{"compound": "Sn2GeSi2", "space_group": "R3m, rhombohedral", "system": "-1% (0001) biaxial strain", "method": "GGA-PBEsol", "volume [Å³ per atom]": 25.7}
{"compound": "CsTiF3", "space_group": "Pm-3m", "method": "GGA-PBE", "volume [Å³ per atom]": 16.7}
{"compound": "wurtzite HgS", "space_group": "P63mc", "method": "PET-OMAD-S (machine-learned potential)", "shear modulus (Hill average) [GPa]": 13.29, "Young's modulus (Hill average) [GPa]": 37.07, "elastic constant C11 [GPa]": 76.41, "elastic constant C12 [GPa]": 53.05, "elastic constant C13 [GPa]": 43.31, "elastic constant C33 [GPa]": 92.43}
{"compound": "LiSr4Mg", "space_group": "I422, tetragonal", "system": "-1.5% (100) biaxial strain", "method": "GGA-PBEsol", "calculated band gap [eV]": 0.00}
{"compound": "Co4B3", "space_group": "C2/c", "system": "+3% uniaxial strain along [010]", "method": "GGA-PBEsol", "volume [Å³ per atom]": 8.1}
{"compound": "YLuSi2O7", "space_group": "C2/c, monoclinic", "method": "r²SCAN", "mean electron effective mass [electron masses]": 0.51}
{"compound": "SnCSi2O8", "space_group": "P3m1, trigonal", "system": "under 4.5 GPa", "method": "GGA-PBEsol", "volume [Å³ per atom]": 17.0}
{"compound": "silicon dioxide (SiO2)", "space_group": "P6_222, hexagonal", "system": "-2% strain applied along the [11-20] axis", "method": "GGA-PBE", "lattice constant c [Å]": 5.645, "density [g/cm³]": 2.389, "mean distance to the nearest neighbour [Å]": 1.620, "shortest distance from Si to its first shell of neighbours [Å]": 1.618, "longest distance from Si to its first shell of neighbours [Å]": 1.622, "mean transverse strain [%]": 0.641, "lab value": "unstrained SiO2 (high quartz (hexagonal, called α in source), P6222): density = 2.533 g/cm³ (high-temperature form); unstrained SiO2 (β-quartz, P6222): a = 4.999, c = 5.459 Å"}
{"compound": "MoTi3V2N6", "space_group": "Pmm2", "system": "on the lattice of ZrTi3V2N6", "method": "LDA", "calculated band gap [eV]": 0.00}
{"compound": "InSbTe3", "system": "isolated sheet", "method": "GGA-PBEsol", "remark": "doubtful", "ionization potential [eV]": 4.83}
{"compound": "Hf2ZrS6", "space_group": "C2/m, monoclinic", "system": "-4.5% (001) biaxial strain", "method": "r2SCAN+D3(BJ)-ATM", "volume [Å³ per atom]": 21.6}
{"compound": "Mg2ZnO3", "space_group": "C2/m, monoclinic", "method": "PET-MAD-S 1.6+D3(BJ) (machine-learned potential)", "volume [Å³ per atom]": 9.3}
{"compound": "Ga2SeS", "space_group": "R3m, rhombohedral", "method": "PBE+D3", "volume [Å³ per atom]": 23.4}
{"compound": "VSnSe3S", "system": "isolated sheet, biaxially strained in plane by +1.6%", "method": "GGA-PBE", "net magnetic moment [μB per atom]": 0.14}
{"compound": "B2 ScPt", "method": "SCAN", "volume [Å³ per atom]": 17.4, "lab value": "volume = 17.45 Å³/atom (diffraction)"}
{"compound": "Cd3ZnS4", "space_group": "P-43m, cubic", "method": "PBE+D3(BJ)", "volume [Å³ per atom]": 23.5}
{"compound": "Er2CoSn2", "space_group": "C2/m, monoclinic", "method": "GGA-PBE", "volume [Å³ per atom]": 22.8}
{"compound": "Ba2ZrSnO6", "space_group": "P4/mmm, tetragonal", "system": "uniaxial [100] strain of +1%, laterally clamped", "method": "rSCAN", "hole mass (harmonic mean over directions) [m_e]": 1.399, "energy relative to the unstrained cell [meV/atom]": 1.146, "uniaxial stress, positive in tension [GPa]": 2.961}
{"compound": "RhCo4", "space_group": "R-3m, rhombohedral", "method": "PET-OMat-S (machine-learned potential)", "bulk modulus [GPa]": 176}
{"compound": "GaP", "space_group": "F-43m", "system": "on the lattice of GaAs", "method": "GGA-PBE", "bulk modulus [GPa]": 41, "lab value": "unstrained GaP (zincblende, F-43m): bulk modulus = 87.4 GPa (EXAFS)"}
{"compound": "TiPBr", "space_group": "P-6m2, hexagonal", "system": "-0.75% (0001) biaxial strain", "method": "rVV10", "energy relative to the unstrained cell [meV/atom]": 1.147, "mean in-plane stress, positive in tension [GPa]": -1.082}
{"compound": "NbBSi2", "space_group": "R3m, rhombohedral", "method": "WC", "density of states within about 0.2 eV of the Fermi level [states/eV per atom]": 0.410, "mean Fermi velocity [10⁵ m/s]": 5.359}
{"compound": "Hg2PCl", "space_group": "P3m1, trigonal", "method": "PBE+D3(BJ)", "formation energy [eV per atom]": -0.12}
{"compound": "CuIn3As2Se2", "space_group": "P-4m2, tetragonal", "system": "uniaxial [110] strain of +3%, laterally clamped", "method": "r²SCAN", "calculated band gap [eV]": 0.00}
{"compound": "NiAs-type manganese(II) selenide", "space_group": "P6_3/mmc, hexagonal", "system": "+1% (0001) biaxial strain", "method": "LDA", "net magnetic moment [μB per atom]": 0.00}
{"compound": "InScAl2N4", "space_group": "Pm, monoclinic", "method": "GGA-PBEsol", "mean electron effective mass [electron masses]": 0.25}
{"compound": "Pb3ZrTi2O9", "space_group": "Pmm2, orthorhombic", "method": "r²SCAN", "remark": "doubtful", "mean electron effective mass [electron masses]": 1.22}
{"compound": "Ru3Te5Se", "space_group": "Cm, monoclinic", "method": "GGA-PBE", "mean distance from the Ru site to its 6 nearest neighbours [Å]": 2.641}
{"compound": "Zn2PBr", "space_group": "R3m", "system": "+2.25% shear strain between [11-20] and [1-100]", "method": "PBE+D3(BJ)", "energy relative to the unstrained cell [meV/atom]": 0.870, "shear stress [GPa]": 0.594}
{"compound": "Zr3Hf", "space_group": "Pm-3m, cubic", "method": "GGA-PBE", "volume [Å³ per atom]": 23.0}
{"compound": "KNa5NiO4", "space_group": "Cc, monoclinic", "method": "PBE+U", "net magnetic moment [μB per atom]": 0.18}
{"compound": "Co3RuGeSi3", "space_group": "R3, rhombohedral", "method": "PW91", "density of states within about 0.2 eV of the Fermi level [states/eV per atom]": 0.570, "spin polarisation near the Fermi level [%]": -54.00, "largest spin moment on one atom [μB]": 0.307}